Calculated properties

formula; symmetry; case; theory; remark; volume [Å³ per atom]; observed
ScInAlN3; P-3m1; -; LDA; -; 10.4; -
Sc4PN3; Pm-3m; -; HISS; -; 13.2; -
V2Pd5Pt; I4/mmm; -; r2SCAN; -; 14.6; -
Cs2AuCl; R-3m; -; r2SCAN; -; 45.5; -
IrNiGeSi; Pmc2_1; -; PBEsol; -; 13.7; -
ScAlCO; R-3m; -; SOGGA11; -; 11.8; volume = 11.55 Å³/atom (293 K, diffraction)
Ca2Ta2O7; Fd-3m; -; PET-OMat-S (machine-learned potential); -; 13.3; volume = 12.67 Å³/atom (diffraction)
ordered Zr0.5Ti0.5Se2; P2/m; -; vdW-DF3-opt2; -; 23.2; volume = 23.13 Å³/atom (diffraction)
HfRuI6; P-31m; biaxially strained by -1.5% in the (0001) plane; r2SCAN+D3(BJ); -; 35.2; -
Pb2SnZnS4; Pm; -; MS2; -; 27.4; -
HfTiSnS6; R3; -; vdW-DF3-opt1; -; 21.3; -
ordered TiSi0.75Ge0.25Se; I-42m; -; r2SCAN; -; 16.8; -
BaIr; R-3m; under an applied pressure of 8 GPa; r2SCAN; -; 25.3; -
LaPt2Cu; Cmmm; -; r2SCAN; -; 18.4; -
RuZnGa2; P4/mmm; -; PET-OMAD-S (machine-learned potential); doubtful: it relaxed to a cell whose proportions differ from the given one's by over 8%; 13.7; -
ordered ZnS0.2Se0.8; R3m; biaxially strained by -1.2% in the (11-20) plane; MACE-MPA-0+D3(BJ) (machine-learned potential); -; 21.8; -
Cd3S2Se; P-4m2; -; PBEsol; -; 25.8; -
Ru5Pt3; Amm2; -; HSE06; -; 13.9; -
Ti2CSb; P6_3/mmc; -; HSE06; -; 14.6; -
CaCl2; Pbcn; -; r2SCAN; -; 27.8; CaCl2 (Pnnm): volume = 28.09 Å³/atom (diffraction)
SrMg2N2; P-3m1; -; r2SCAN0; -; 14.1; -
In2Sn; C2/m; -; LDA; -; 25.3; -
PtAu2Zn3; P4/mmm; -; HSE06; -; 15.4; -
rock-salt PbSe; Fm-3m; -1.2% uniaxial strain along [111]; GFN1-xTB (tight binding); -; 25.9; unstrained PbSe (Fm-3m): volume = 28.67 Å³/atom (298 K, diffraction)
CsBrF2; R-3m; -; vdW-DF-cx; -; 22.9; -
Cu4Ni2Sn3Sb3; R32; -; PBEsol; -; 17.9; -
MnP-type IrSi; -; -; LDA; -; 13.8; volume = 13.99 Å³/atom (diffraction)
InAl2NAs2; P3m1; -; rMS-RPBEl; -; 20.7; -
FeB2; Pmmn; -; HSEsol; -; 7.3; FeB2 (P6/mmm): volume = 8.12 Å³/atom (diffraction)
As2TeSeCl2; P-1; -; r2SCAN+D3(BJ); -; 26.2; -
Al4Te3S; Cm; -; r2SCAN+D3(BJ); -; 29.2; -
BaCo2Sn2; I4/mmm; -; PBEsol; -; 22.0; -